SnVOF5 [C2/m]
functional: PBE+U
largest local spin magnetic moment μ$_{spin}$: 1.000 μB

TlI [Fm$\bar{3}$m]
functional: optB88-vdW
G$_{VRH}$: 6.59 GPa
VRH Young's modulus: 17.54 GPa
energy relative to the Cmcm phase: 1.22 meV atom⁻¹
isotropic Poisson ratio (VRH): 0.330

Ru$_2$PtNi [P2/m], external pressure of 6 GPa
functional: r2SCAN meta-GGA
calculated band gap E$_g$: 0.00 eV

CdZnS2 [P3m1], +1.5% biaxial strain in the (0001) plane
functional: DFT (PBE)
remark: doubtful
total (electronic + ionic) dielectric constant: 10.4

ordered AlP$_{0.75}$As$_{0.25}$ [Cm], uniaxial strain ∥ [010]: -3.6%
functional: GFN1-xTB (tight binding)
atomic volume: 21.1 A^3/atom

Hf$_2$Zr$_3$TiN$_6$ [P3m1], -3.6% isotropic strain within the (0001) plane
functional: WC
calculated band gap E$_g$: 0.00 eV

ordered Hf$_{0.25}$Zr$_{0.25}$Ti$_{0.5}$O$_2$ [C222]
functional: r2SCAN meta-GGA
remark: doubtful: it includes the strain energy of another functional's geometry
formation energy: -3.57 eV atom⁻¹

ordered Mg$_{0.375}$Cd$_{0.25}$Zn$_{0.375}$O [P3m1], uniaxial strain ∥ [1$\bar{1}$00]: -3%
functional: DFT (PBE)
electron band mass: 0.19 m₀

RhNiAl2 [P4/mmm], at 6 GPa
functional: DFT (PBE)
lattice parameter a: 2.930 Å
length of lattice vector c: 5.802 Å
volumetric mass density: 7.186 g/cc
mean distance to the closest neighbouring atom: 2.511 Å
minimum first-shell distance around Ni: 2.493 Å
distance from Ni to its farthest first-shell neighbor: 2.493 Å

ordered Hf$_{0.5}$Ti$_{0.5}$O$_2$ [Pc]
functional: PET-OMat-S (machine-learned potential)
atomic volume: 11.0 A^3/atom

Sb$_2$Te$_3$, 2D sheet, biaxially strained in plane by +1%
functional: PET-OMat-S (machine-learned potential)
remark: without LO-TO splitting
highest-frequency Γ mode without LO–TO splitting: 163 cm⁻¹

CsCaI$_2$Br [Pmmm], +2% isotropic strain within the (001) plane
functional: RPBE
calculated smallest direct gap: 3.668 eV

PbSi3C2Ge2 [Cmm2]
functional: r²SCAN+rVV10
average DOS within approximately ±0.2 eV of the Fermi level: 0.254 states/eV per atom

K$_3$MnF$_7$ [P4/mbm]
functional: PBE+U
lattice parameter a: 7.954 Å
length of lattice vector c: 5.724 Å

CePbGa$_2$O$_6$ [R32]
functional: DFT (PBE)
calculated band gap E$_g$: 0.47 eV

Sr$_2$HfSnO$_6$ [P4/mmm]
functional: revPBE
calculated band gap E$_g$: 3.92 eV

Al$_2$SiO$_5$ [Cmcm]
functional: SevenNet-l3i5 (machine-learned potential)
atomic volume: 9.5 A^3/atom
experimental value: Al2SiO5 (P-1): volume = 9.17 Å³/atom (diffraction)

FePdNi [Imm2]
functional: MACE-MPA-0 (machine-learned potential)
remark: without LO-TO splitting
highest-frequency Γ mode without LO–TO splitting: 209 cm⁻¹

ordered Sc$_{0.75}$In$_{0.25}$N [C2/m], -1% isotropic strain within the (001) plane
functional: DFT (PBE)
lattice parameter a: 10.55 Å
unit-cell parameter b: 3.202 Å
length of lattice vector c: 5.614 Å
volumetric mass density: 5.424 g/cc
mean distance to the closest neighbouring atom: 2.230 Å
minimum first-shell distance around N: 2.210 Å

ordered Zr$_{0.5}$Ti$_{0.5}$Si$_2$ [F222], uniaxial strain ∥ [001]: +2%
functional: r2SCAN meta-GGA
average DOS within approximately ±0.2 eV of the Fermi level: 0.335 states/eV per atom

TiPbCSn [P3m1]
functional: DFT (PBE)
average DOS within approximately ±0.2 eV of the Fermi level: 0.739 states/eV per atom
electron spin polarization in an energy window around E$_F$: 21.24 %
largest local spin magnetic moment μ$_{spin}$: 1.404 μB

ordered Sn$_{0.5}$Ge$_{0.5}$O$_2$ [Cmmm], uniaxial strain ∥ [010]: +1.2%
functional: GW (G0W0 from PBE)
calculated smallest direct gap: 2.615 eV

ordered Mg$_{0.25}$Cd$_{0.5}$Zn$_{0.25}$S [P3m1]
functional: SevenNet-l3i5 (machine-learned potential)
atomic volume: 23.9 A^3/atom

CdTe [P6$_3$/mmc]
functional: DFT-LDA
remark: doubtful: it includes the strain energy of another functional's geometry
energy relative to the rock-salt phase: 40.37 meV atom⁻¹